Simulation summary

Within PET-OMat-S (machine-learned potential), EuB2 (I4/mmm) (remark: not the ground state; without LO-TO splitting) is found to have a highest phonon wavenumber at q = 0 (without LO–TO splitting) of 995 cm-1. Within DFT-PBEsol, Nb2MoNi (P4/mmm) (remark: without LO-TO splitting) is found to have a highest phonon wavenumber at q = 0 (without LO–TO splitting) of 251 cm-1. PtCoO2 (R-3m) (+1.5% biaxial strain in the (10-10) plane) was studied in DFT-PBEsol (remark: without LO-TO splitting), where its highest phonon wavenumber at q = 0 (without LO–TO splitting) equals 669 cm-1. In experiments on unstrained PtCoO2 (delafossite, R-3m), the highest zone-centre phonon is 728 cm⁻¹ (A1g, highest of Raman-active modes only, Raman scattering). NiAuTe (F-43m) was studied in DFT-PBEsol (remark: without LO-TO splitting), where its highest phonon wavenumber at q = 0 (without LO–TO splitting) equals 185 cm-1. Within MACE-MPA-0 (machine-learned potential), ZnZr3N (Pmmm) (remark: without LO-TO splitting) is found to have a highest phonon wavenumber at q = 0 (without LO–TO splitting) of 478 cm-1. TaNi2 (Fd-3m) was studied in DFT-r2SCAN (remark: without LO-TO splitting), where its highest phonon wavenumber at q = 0 (without LO–TO splitting) equals 402 cm-1. AlP (P42/mnm) was studied in DFT-PBEsol (remark: without LO-TO splitting), where its highest phonon wavenumber at q = 0 (without LO–TO splitting) equals 460 cm-1. anatase HfO2 (at 12 GPa) was studied in DFT-PBEsol (remark: without LO-TO splitting), where its highest phonon wavenumber at q = 0 (without LO–TO splitting) equals 714 cm-1. As measured, HfO2 (P21/c) at ambient pressure has a highest zone-centre phonon of 773 cm⁻¹ (Raman scattering).